Calculated properties

HSE06 hybrid DFT predicts that tetragonal Cs2 H5 K1 O1 Zr1 [I4mm] has a volume of 20.9 Å³/atom.
GFN1-xTB (tight binding) predicts that monoclinic Si7 Sn1 [Cm] (-1.6% biaxial strain in the (001) plane) has a volume of 22.5 Å³/atom.
PET-OMat-S (machine-learned potential) gives ilmenite-type lithium niobate a volume of 11.6 Å³/atom. As measured, it has a volume of 11.26 Å³/atom (diffraction).
mBEEF predicts that monoclinic Ag1 In1 O8 Te2 [C2/m] has a volume of 17.3 Å³/atom.